Ag₃SO₄ [Fm-3m]
functional: LDA
theoretical electronic band gap: 2.53 eV

UPtSi [Pnma]
functional: PBE
volume: 18.7 A^3/atom

Li₇Sn [Im-3m]
functional: PBE
volume: 18.7 A^3/atom

SiC [P-3m1]
functional: PBE
volumetric mass density: 3.11 g/cm³
atomization energy per atom: 6.30 eV/atom
experiment: SiC (4-layer polytype, P63mc): density = 3.19 g/cm³ (ceramic, sintered, mixed 4H/6H, powder with 0.22 wt% O); SiC (zincblende, F-43m): cohesive energy = 6.37 eV per atom

Lu₃Zn₁₁ [Immm]
functional: r2SCAN
volumetric mass density: 8.82 g/cm³
decomposition energy (negative if stable): 1 meV atom⁻¹
atomization energy per atom: 2.42 eV/atom
total density of states (TDOS) at EF: 0.40 per eV per atom

CsNbN₂ [Fd-3m]
functional: HSE06
theoretical lowest direct bandgap: 2.57 eV

Ba5In3 [I4/mcm]
functional: r²SCAN+rVV10
site magnetic moment (max.): 0.35 Bohr magnetons
saturation magnetisation μ_0M_s: 0.02 T
abs(P(EF)): 63 %
energy of the lowest non-ferromagnetic order relative to the ferromagnetic state: 68 meV per magnetic atom

K2CO3 [Pmmn], temperature: 1200
functional: PET-MAD, by classical dynamics at 300 K
αL(300 K) from MD with a universal MLIP: 32.3 ×10⁻⁶ K⁻¹

proustite Ag₃AsS₃
functional: HSE06
theoretical lowest direct bandgap: 2.42 eV
experiment: smallest direct gap = 2.17 eV (optical absorption)

FeOsO₄ [Pnc2]
functional: r²SCAN+U with spin-orbit coupling
canting angle: 6.00 deg
weak ferromagnetic component of the moment per magnetic ion: 0.054 Bohr magnetons

ZrBeB [P-6m2]
functional: r2SCAN
modulus of rigidity (G): 161.2 GPa
Young's modulus: 371 GPa

Sr₃Sc₂O₅Cl₂ [I4/mmm]
functional: PBEsol, harmonic
softest optical mode frequency at q = 0 in GGA-PBEsol (negative if unstable): -34 cm-1
PBEsol maximum zone-center phonon frequency without the nonanalytic term: 755 cm-1
PBEsol-calculated frequency of the lowest-lying cell-doubling phonon (negative for an unstable mode): -81 cm-1
most negative imaginary-mode wavenumber calculated with the PBEsol functional (0 if none): -81 cm-1
ω_max (PBEsol phonons): 805 cm-1

KCo2F6 [Imma]
functional: r²SCAN+U
magnetic moment: 0.11 μB/atom

Zr₂BS [P6₃/mmc], NSP calculation
functional: r2SCAN
volume: 16.5 A^3/atom

SrMg₃GeN₄ [Cm]
functional: r2SCAN
formation energy: -0.83 eV/atom

Na₂MgSn [P6₃/mmc]
functional: HSE06
theoretical lowest direct bandgap: 0.50 eV
theoretical Eg (with SOC): 0.12 eV

Be(OH)₂ [P3₁]
functional: r2SCAN
formation energy: -1.79 eV/atom
experiment: Be(OH)2 (alpha): formation enthalpy = -215.7 kcal/mol (298 K)

Sc2ZrAs2Se2 [C2/m]
functional: r²SCAN+rVV10
volume: 22.9 A^3/atom

PdBi [R3]
functional: the learned potential PET-MAD, at its own relaxed structure and not DFT's
MLIP-relaxed volume: 21.72 A^3/atom
ML-potential energy of formation for structures optimised with the same potential: -0.214 eV/atom
MLIP energy above competing phases (MLIP-relaxed structures): 89 meV atom⁻¹
experiment: PdBi (P63/mmc): volume = 22.04 Å³/atom (diffraction)

HfTe₅ [Cmcm]
functional: HSE06
theoretical electronic band gap: 0.00 eV
experiment: band gap = 0.01 eV (single crystal, 4.2 K, magneto-infrared Landau level spectroscopy)

AgWF₈ [Pm]
functional: r²SCAN+U
volume: 14.6 A^3/atom

GdScGe [Pnma]
functional: r2SCAN
site magnetic moment (max.): 7.44 Bohr magnetons
saturation magnetisation μ_0M_s: 1.48 T
abs(P(EF)): 67 %
energy of the lowest non-ferromagnetic order relative to the ferromagnetic state: 72 meV per magnetic atom
experiment: GdScGe (I4/mmm): net moment = 2.37 μB/atom (from the magnetisation at 70 kOe)

Sr₃Bi₂Mn₂O₉ [Fmm2]
functional: r2SCAN
formation energy: -2.24 eV/atom

IrOF₄ [I4/m]
functional: r²SCAN+rVV10
formation energy: -1.42 eV/atom

PtPb2 [I4/mmm]
functional: PBE
volumetric mass density: 12.98 g/cm³
decomposition energy (negative if stable): 70 meV atom⁻¹
atomization energy per atom: 3.91 eV/atom
total density of states (TDOS) at EF: 0.64 per eV per atom

LiBeN [P2₁/c]
functional: r2SCAN
bulk modulus K: 100 GPa

Mg₂FeCoSi₂ [Pmc2₁]
functional: r2SCAN
volume: 14.2 A^3/atom

polydymite (Ni₃S₄)
functional: r2SCAN
theoretical electronic band gap: 0.00 eV

LiLuTeSe [R3m]
functional: HSE06
volume: 24.9 A^3/atom

CrNi₆Sb [Fm-3m]
functional: PBE
formation energy: -0.04 eV/atom

HfTiSe₄ [P-3m1]
functional: r²SCAN+rVV10
volumetric mass density: 6.33 g/cm³
decomposition energy (negative if stable): 17 meV atom⁻¹
atomization energy per atom: 5.14 eV/atom

Li₂NiSb [F-43m]
functional: PBE
volume: 14.5 A^3/atom